PBEsol, Reuss's bound at 300 K run on scheelite-type BaWO4 (space group I41/a) finished: bulk modulus in the Reuss approximation at 300 K calculated with the PBEsol functional = 58.9 GPa; vs experiment: bulk modulus 57 GPa
PBE run on B2O3 (space group Fdd2, No. 43), compare: structure finished: volume per atom (PBE) = 13.63 Å³ per atom, energy of formation calculated with the PBE functional = -2.363 eV atom⁻¹; vs experiment: B2O3 (P3121): volume 9.05 Å³/atom (diffraction); B2O3 (α, hexagonal, P3121): formation enthalpy -302 kcal/mol, or -2.62 eV/atom (298 K)
HSE06 run on LiAuSe4 (space group P21/m) finished: theoretical bandgap = 0.97 eV
r²SCAN run on Mg4VO5 (space group Immm) finished: site magnetic moment (max.) = 2.12 Bohr magnetons, J_s = 0.00 T, energy of the lowest non-ferromagnetic order relative to the ferromagnetic state = -228 meV per magnetic atom